First-principles data

v2-sregTM run on CrSn2 (P6222), +1.5% biaxial strain in the (0001) plane, other dimensions held finished: net magnetic moment = 0.9 μB/atom
HSE06 run on β-ZrSi (Cmcm, No. 63), -1% uniaxial strain along [001] finished: volume = 17 Å³/atom; vs measured: unstrained ZrSi (Cmcm): volume = 17.49 Å³/atom (diffraction)
PET-MAD-S 1.6 (machine-learned potential) run on Cu4HF3 (Pm-3m) (remark: doubtful: the cell is unstable against strain in DFT) finished: elastic constant C11 = 115.5 GPa, elastic constant C12 = 103.7 GPa, elastic constant C44 = -7.07 GPa
r²SCAN run on In2TaNbO8 (P2, No. 3) (remark: doubtful: two programs disagree under PBEsol) finished: extinction coefficient at 193 nm = 1.319
LDA run on HoPo (I4/mmm) finished: theoretical band gap = 0.0 eV
PBEsol run on PbMg7S6Se2 (P3m1, No. 156) (remark: doubtful) finished: hole mass (harmonic mean over directions) = 5.226 m_e
DD-RSH-CAM run on K2ZrBr5Cl (I4mm, No. 107), on the lattice of Rb2ZrBr5Cl finished: theoretical band gap = 5.5 eV
PBEsol run on Pd6In2BiSb (P-6m2, No. 187) finished: theoretical band gap = 0.0 eV
LDA run on YAgCuIn (F-43m, No. 216) finished: density of states within about 0.2 eV of the Fermi level = 0.331 states/eV per atom, mean Fermi velocity = 7.117 10⁵ m/s
HSE06 run on UMn2Ge2 (I4/mmm, No. 139), +3.6% biaxial strain in the (001) plane (remark: doubtful) finished: energy relative to the unstrained cell = 20.15 meV/atom, mean in-plane stress, positive in tension = 4.176 GPa
r²SCAN run on CuPdAu7 (P-31c) finished: density of states within about 0.4 eV of the Fermi level = 0.314 states/eV per atom
HSE06+D3(BJ) run on C6H8I4Hg2N2 (P-1, No. 2) finished: theoretical smallest direct gap = 3.381 eV, shear modulus (Hill average) = 4.76 GPa, Young's modulus (Hill average) = 12.35 GPa, Poisson's ratio (Hill average) = 0.297
PET-OMat-S (machine-learned potential) run on PbCd5Se4Te2 (P3m1) (remark: without LO-TO splitting) finished: highest zone-center phonon frequency = 176 cm-1
HISS run on MgTiBr6 (R-3, No. 148) finished: bulk modulus = 24 GPa
r²SCAN run on UCo2Ge2 (I4/mmm, No. 139), +2.4% biaxial strain in the (001) plane (remark: doubtful) finished: volume = 16 Å³/atom; vs measured: unstrained UCo2Ge2 (I4/mmm): volume = 15.81 Å³/atom (diffraction)
PBEsol run on CuAl2-type Fe2B finished: net magnetic moment = 1.1 μB/atom; vs measured: saturation moment per atom = 1.27 μB (CuAl2 type)
MS1 run on N (C222_1, No. 20), at 1.5 GPa finished: median energy of the optical transitions = 12.05 eV
r²SCAN run on TiRu6Si5 (Cmmm, No. 65), +1% uniaxial strain along [010] finished: longest distance from Ru to its first shell of neighbours = 3.029 Å, mean transverse strain = -0.303 %
PET-OMAD-S (machine-learned potential) run on ordered HfSi1.5Ge0.5 (Amm2, No. 38) finished: shear modulus (Hill average) = 84.58 GPa, Young's modulus (Hill average) = 208.1 GPa, Poisson's ratio (Hill average) = 0.230, longitudinal speed of sound in a polycrystal = 5.260 km/s, transverse speed of sound in a polycrystal = 3.114 km/s, elastic Debye temperature = 405.0 K
PBEsol run on GeTe3 (P4/mmm, No. 123) finished: formation energy = 0.0 eV/atom
HSE06 run on CdGa2S2Se2 (P1), on the lattice of MnGa2S2Se2 finished: theoretical band gap = 2.8 eV; vs measured: unstrained CdGa2S2Se2 (phase not stated): band gap = 2.67 eV (300 K, direct, absorption)
MACE-MPA-0 (machine-learned potential) run on Ir4Cu (I4/m) finished: volume = 14 Å³/atom
r²SCAN run on ordered Sn0.5Ge2.5N4 (F-43m, No. 216) finished: elastic constant C44 = 210.4 GPa, Poisson's ratio (Hill average) = 0.236, Vickers hardness (empirical estimate) = 22.41 GPa, longitudinal speed of sound in a polycrystal = 7.991 km/s, transverse speed of sound in a polycrystal = 4.697 km/s, elastic Debye temperature = 708.4 K
HSE06 run on W2RuPt2Si4 (P3m1, No. 156) finished: volume = 16 Å³/atom